compound & space group & case & method & remark & result & expt. \\
\hline
PdCd3 & Pm-3m & +3% uniaxial strain along [001] & revTPSS & - & density of states within about 0.2 eV of the Fermi level 0.303 states/eV per atom; mean Fermi velocity 11.75 10⁵ m/s & - \\
monoclinic Hf2SnPtS8 & P2/m, No. 10 & -2.4% [100] uniaxial strain & revPBE & - & hole mass (harmonic mean over directions) 0.676 m_e & - \\
trigonal lanthanum yttrium sulfide & P3m1, No. 156 & - & PBEsol & without LO-TO splitting & highest zone-center phonon frequency 288 cm-1 & - \\
B2 ruthenium aluminide & - & - & MACE-MPA-0 (machine-learned potential) & - & longitudinal speed of sound in a polycrystal 6.707 km/s; transverse speed of sound in a polycrystal 3.931 km/s; elastic Debye temperature 543.3 K & - \\
orthorhombic iron monoboride & Pnma, No. 62 & -4.5% [100] uniaxial strain & CHGNet 0.3.0 (machine-learned potential) & - & volume 7.9 Å³/atom & unstrained FeB (Pnma): volume 8.23 Å³/atom (300 K, diffraction) \\
orthorhombic HfSnO4 & Cmmm, No. 65 & ε_biax = +1% in the (001) plane & PBEsol & - & calculated band gap 2.21 eV & - \\
zinc-blende GaSb & F-43m & -0.8% uniaxial strain along [001] & PBE+D3 & - & volume 29.6 Å³/atom & - \\
orthorhombic TiBrCl & Fddd, No. 70 & - & PBE & - & density 3.988 g/cm³; mean distance to the nearest neighbour 2.728 Å; lattice constant a 8.982 Å; lattice constant b 9.351 Å; lattice constant c 12.95 Å & - \\